| Formula | Symmetry | Case | expt. | Method | V/N [Å³ per atom] |
|---|---|---|---|---|---|
| Ti₁₀PbSi | C2/m, No. 12 | - | - | PET-OMAD-S (machine-learned potential) | 16.6 |
| Ba₂Cu₂HfSeS₄ | C2/m, No. 12 | - | - | SOGGA | 21.7 |
| V₂MoCr | Fm3̄m, No. 225 | -0.75% uniaxial strain parallel to [110] | - | DFT-LDA | 12.6 |
| Zr₂TiPd₃Zn₆ | Imm2, No. 44 | - | - | r2SCAN meta-GGA | 15.5 |
| ZrVGe | P4/nmm, No. 129 | - | - | HSE06 hybrid DFT | 16.7 |
| Ag2Pd2SnSb | P4mm | - | - | HISS+SOC | 18.7 |
| ThCr2Si2-type SrCo₂Si₂ | - | - | - | SG4 | 15.9 |
| ZrFe₄Au | F4̄3m, No. 216 | - | - | MACE-MPA-0 (machine-learned potential) | 14.2 |
| Sr3TiAl2O9 | P-3m1 | - | - | MACE-MPA-0 (machine-learned potential) | 11.7 |
| ZnAlBO₄ | I4̄, No. 82 | P = 8 GPa | - | r2SCAN meta-GGA | 9.6 |
| Cd2Mg2SSe3 | Amm2 | - | - | PET-MAD-S 1.6 (machine-learned potential) | 26.6 |
| Ni3Si | Pm-3m | -1% uniaxial strain along [110] | - | HSE06 hybrid DFT | 10.3 |
| La4Te3SeS3 | C2 | - | - | vdW-DF-cx | 32.2 |
| scheelite scandium vanadate | - | (001) in-plane biaxial strain of -1.5% | unstrained ScVO4 (I41/amd): volume = 11.79 Å³/atom (296 K, diffraction) | DFT (PBEsol) | 10.1 |
| Fe₈Co₂SnSi | I4/mmm, No. 139 | - | - | DFT (PBEsol) | 11.5 |
| BaSrMo₂O₈ | Pm, No. 6 | - | - | mBEEF | 17.1 |
| In3AlPAs3 | R3m | +1.5% uniaxial strain along [1-100] | - | HSE06 hybrid DFT | 26.5 |
| GaIn3P3Sb | Cm | - | - | DFT (PBEsol) | 26.1 |
| CsScS2 | P63/mmc | at 6 GPa | - | PET-MAD-S 1.6 (machine-learned potential) | 23.5 |
| Na₂CdThTe₄ | P2/m, No. 10 | - | - | PET-MAD-S 1.6 (machine-learned potential) | 31.9 |
| CsInS2 | I-4m2 | - | - | DFT (PBEsol) | 28.6 |
| LiC₂S₂ | C2/m, No. 12 | - | - | PET-MAD-S 1.6 (machine-learned potential) | 18.4 |
| BaSb₂O₆ (barium antimonate) | P4/mmm, No. 123 | (001) in-plane biaxial strain of -2% | unstrained BaSb2O6 (P-31m): volume = 15.59 Å³/atom (294 K, diffraction) | r2SCAN meta-GGA | 13.6 |
| Mo₂RuNi | Pmmm, No. 47 | - | - | r²SCAN+rVV10 | 13.8 |